Task: estimate the PBE+rVV10L result for NiAs-type molybdenum mononitride (+1.5% biaxial (0001) strain at constant perpendicular cell length).
Answer: density of states within about 0.2 eV of the Fermi level 0.497 states/eV per atom, mean Fermi velocity 6.678 10⁵ m/s, energy relative to the unstrained cell 10.25 meV/atom and mean in-plane stress, positive in tension 11.07 GPa

Task: estimate the r²SCAN result for AlInCuMn (P4mm).
Answer: density of states within about 0.2 eV of the Fermi level 0.378 states/eV per atom, mean Fermi velocity 5.801 10⁵ m/s, spin polarisation near the Fermi level -36.96 % and largest spin moment on one atom 3.286 μB

Q: What does PBEsol give for a 2D sheet of AlPSe2Te2?
A: The mean distance to the nearest neighbour is 2.557 Å, the height between the outermost atoms is 3.411 Å, the lattice constant a is 3.420 Å, the lattice constant b is 6.508 Å and the mean distance from the P site to its 6 nearest neighbours is 2.607 Å.

Q: What does PBE give for ZrTi2SrO6 (P4/mmm)?
A: The density of states within about 0.2 eV of the Fermi level is 0.478 states/eV per atom.

Q: What does PET-MAD-S 1.6 (machine-learned potential) give for Sn5SSe2Te2 (Imm2)?
A: The formation energy is -0.34 eV/atom.

Measurements on PtSi (Pnma) find a volume of 14.95 Å³/atom (diffraction).
Task: estimate the PBE result for orthorhombic platinum silicide (Pnma).
Answer: volume 15.4 Å³/atom

Task: estimate the PBE result for FeHgBa2S4 (P4/mmm) (+1% biaxial (110) strain at constant perpendicular cell length).
Answer: net magnetic moment 0.40 μB/atom

Q: What does LDA give for HgZnTe2 (P3m1)?
A: The formation energy is -0.26 eV/atom.

Q: What does PET-MAD-S 1.6 (machine-learned potential) give for AlLiCs2I6 (P4/mmm) (remark: without LO-TO splitting)?
A: The highest zone-center phonon frequency is 334 cm-1.

Task: estimate the r²SCAN result for Ge2SnC3 (P3m1) (remark: doubtful: the gap is so narrow that the bands may be inverted).
Answer: mean electron effective mass 0.36 m_e

Task: estimate the PET-MAD-S 1.6 (machine-learned potential) result for HfTaSi2 (Pmmm).
Answer: formation energy -0.30 eV/atom

Q: What does PBEsol give for Ta2SnMnO8 (C2/m) (+2.4% biaxial (100) strain at constant perpendicular cell length)?
A: The net magnetic moment is 0.42 μB/atom.

Task: estimate the rSCAN result for InBe3PAs2 (P-6m2).
Answer: density of states within about 0.2 eV of the Fermi level 0.287 states/eV per atom

Task: estimate the r²SCAN result for Pt2Fe (I4/mmm).
Answer: net magnetic moment 1.28 μB/atom

Measurements on VO2 (P42/mnm) find a = 4.53, c = 2.869 Å (VO2 (R), rutile, polycrystal) and a density of 4.65 g/cm³ (tetragonal, theoretical density).
Task: estimate the PBEsol result for rutile vanadium dioxide (P4_2/mnm).
Answer: lattice constant a 4.539 Å, lattice constant c 2.804 Å, density 4.768 g/cm³ and mean distance to the nearest neighbour 1.905 Å

Experimentally, unstrained GaS (GaS type, P63/mmc) has a = 3.586 Å. Experimentally, unstrained GaS (hexagonal (lamellar), P63/mmc) has a density of 3.86 g/cm³.
Q: What does PBE+D3(BJ) give for hexagonal gallium(II) sulfide (+1.5% [1-100] uniaxial strain)?
A: The lattice constant a is 3.624 Å, the lattice constant c is 15.37 Å, the density is 3.902 g/cm³, the mean distance to the nearest neighbour is 2.343 Å, the shortest distance from S to its first shell of neighbours is 2.343 Å and the longest distance from S to its first shell of neighbours is 2.353 Å.

Q: What does PBEsol give for ordered MgSn0.5Ge0.5O3 (R3)?
A: The volume is 10.5 Å³/atom.

Q: What does PBEsol give for a sheet of BiSbTe3?
A: The lattice constant a is 4.288 Å, the lattice constant b is 7.449 Å, the mean distance to the nearest neighbour is 3.024 Å, the height between the outermost atoms is 7.467 Å, the shortest distance from Bi to its first shell of neighbours is 3.042 Å and the longest distance from Bi to its first shell of neighbours is 3.207 Å.

Task: estimate the r²SCAN+D3(BJ) result for ordered In0.75Ga0.25Te (P3m1).
Answer: hole mass (harmonic mean over directions) 0.191 m_e

Task: estimate the PET-OMat-S+D3(BJ) (machine-learned potential) result for sodalite-type Al6Cd4O12S (-3% [111] uniaxial strain).
Answer: energy relative to the unstrained cell 4.057 meV/atom and uniaxial stress, positive in tension -2.725 GPa

In experiments on FePt (P4/mmm), the net moment is 1.7 μB/atom.
Q: What does PBE give for fct FePt?
A: The net magnetic moment is 1.64 μB/atom.

Task: estimate the PBEsol result for Bi2ScAlO6 (P4/mmm) (remark: doubtful).
Answer: hole mass (harmonic mean over directions) 1.429 m_e

Task: estimate the r²SCAN result for TiS2 (Fm-3m) (remark: doubtful).
Answer: density of states within about 0.2 eV of the Fermi level 0.801 states/eV per atom

Q: What does PBEsol give for FeMn3Si4 (R3)?
A: The net magnetic moment is 0.34 μB/atom.